Calculated properties

Crystal & Symmetry & System & Method & Volume [Å³ per atom] & expt. \\
\hline
rhombohedral C2 Ta3 & R3̄c, rhombohedral & - & HSE06 & 12.7 & - \\
Y2Si2Se7 & C2/m & - & LDA & 26.6 & - \\
tetragonal Ag2 Au1 In1 & P4/mmm, tetragonal & - & GGA-PBEsol & 17.8 & - \\
α-WO₃ & P4/nmm, tetragonal & - & vdW-DF3-opt1 & 14.0 & volume 13.83 Å³/atom (diffraction) \\
tetragonal Ca1 Sn1 Te2 & P4/mmm, tetragonal & - & revTPSS & 32.1 & - \\
ZrTeH2 & R3m & - & AM05 & 13.7 & - \\
monoclinic Cd1 Te4 V2 & C2/m, monoclinic & - & vdW-DF2 & 29.8 & - \\
B20 NiSi & P2₁3, cubic & -3% biaxial strain parallel to (001) & GGA-PBEsol & 11.0 & unstrained NiSi (Pnma): volume 12.09 Å³/atom (diffraction) \\
LiCuGa2Se2S2 & C2 & +1.2% biaxial strain in the (010) plane & GGA-PBEsol & 20.6 & - \\
triclinic Ag2 Al1 B1 Se1 Te3 & P1, triclinic & - & r²SCAN & 26.0 & - \\
tetragonal Au4 Ca1 In1 Zn1 & I4̄m2, tetragonal & - & SevenNet-l3i5 (machine-learned potential) & 20.2 & - \\
orthorhombic Mo1 Pt1 Ru1 W1 & Pmmm, orthorhombic & - & GGA-PBEsol & 14.7 & - \\
cubic Ir3 Ru1 Sr8 & Pm3̄m, cubic & - & rVV10 & 32.1 & - \\
hexagonal Pt3 W1 & P6₃/mmc, hexagonal & - & HSE06 & 15.1 & - \\
cubic Ca1 F6 Hf1 & Fm3̄m, cubic & - & LDA & 18.3 & - \\
triclinic Al2 Bi4 Ga3 Sb1 & P1, triclinic & - & r2SCAN+D4 & 31.1 & - \\
CoPtCu2 & C2/m & - & GGA-PBEsol & 12.3 & - \\
RbScO2 & R-3m & - & PET-OMAD-S (machine-learned potential) & 14.4 & RbScO2 (P63/mmc): volume 14.63 Å³/atom (diffraction) \\
monoclinic Al1 Ca3 Ga2 La3 Si3 & C2, monoclinic & - & r²SCAN & 26.3 & - \\
tetragonal Cu2 O2 Sc1 Se2 Y1 & P4mm, tetragonal & - & r2SCAN+D3(BJ)-ATM & 15.4 & - \\
tetragonal Al1 Li1 Se4 Zn2 & I4̄, tetragonal & - & LDA & 21.7 & - \\
MnB2 & P63/mmc & - & r2SCAN+rVV10 & 7.9 & MnB2 (P6/mmm): volume 7.92 Å³/atom (diffraction) \\
tetragonal C1 La2 & P4/mmm, tetragonal & - & WC & 25.2 & - \\
tetragonal Ba1 P2 Ta2 & I4/mmm, tetragonal & - & r²SCAN & 22.1 & - \\
orthorhombic Cu1 La2 Pt1 & Amm2, orthorhombic & - & r2SCAN+rVV10 & 24.8 & - \\
monoclinic B1 In4 N1 P4 & Cm, monoclinic & - & r²SCAN & 20.3 & - \\
Ga5P2As2Sb & R3m & at 6 GPa & GAM & 22.4 & - \\
orthorhombic Ag1 O2 Pd1 & Pmmm, orthorhombic & - & r²SCAN & 13.6 & - \\
Sn2Sb2Te4Se & Cm & - & HSE06 & 32.7 & - \\
rhombohedral Ge1 I6 Sr2 & R3̄m, rhombohedral & - & rVV10 & 41.9 & - \\
tetragonal ordered Ba₀.₂₅Ca₀.₇₅Se & P4/mmm, tetragonal & 8 GPa & PET-MAD-S 1.6 (machine-learned potential) & 25.6 & - \\
tetragonal Au4 Ru2 Sc3 Zr3 & I4/mmm, tetragonal & - & LDA & 17.7 & - \\